r²SCAN gives the aluminum iridium oxide Al2IrO5 [P-3m1, trigonal] a density of 5.63 g/cm³, an energy above competing phases of 324 meV/atom, a cohesive energy of 5.66 eV/atom and a states at Fermi level of 0.16 per eV per atom.

r²SCAN predicts that the Sc-Mo-Mn compound Sc2MoMn6 [I4_1/amd, tetragonal] has a bulk modulus of 72 GPa.

r²SCAN gives the lithium bismuth oxide LiBiO2 [P4/nmm, tetragonal] a magnetic moment of 0.0 μB/atom.

r²SCAN gives a (210)-oriented surface of Mn-Nb-Al compound Mn2NbAl [Fm-3m, cubic] a surface energy of 2.0 J/m2.

r2SCAN+rVV10 gives Ge2WO7 [P2_1, monoclinic] a computed band gap of 1.3 eV.

r²SCAN gives SrCoPd [P4/nmm] a formation energy of 0.0 eV/atom.

r²SCAN predicts that a (210)-oriented surface of zirconium manganese germanide ZrMnGe [Pnma, orthorhombic] has a surface energy of 1.6 J/m2.

r²SCAN predicts that the lanthanum cobalt boride LaCoB4 [Pbam, orthorhombic] has a volume of 11 Å³/atom.

r²SCAN gives the Y-V-Pd compound Y3VPd12 [Im-3m, cubic] a volume of 17 Å³/atom.

HSE predicts that the strontium ruthenium oxide SrRu2O6 [P-31m, trigonal] has a largest atomic moment of 1.56 μB, a magnetisation of 0.00 T and a lead of parallel spins over the best other order of -127.9 meV per magnetic atom. Experimentally, it has an ordered moment of 1.34 μB (for Ru, 40 K, neutron powder diffraction).

HSE gives Cd2BeTe3 [Cmc21] a volume of 30 Å³/atom.

r2SCAN+rVV10 predicts that the Rh-Pd-Bi compound Rh2Pd3Bi4 [Pmmn, orthorhombic] has a density of 12.21 g/cm³, an energy above competing phases of 55 meV/atom, a cohesive energy of 4.10 eV/atom and a states at Fermi level of 0.50 per eV per atom.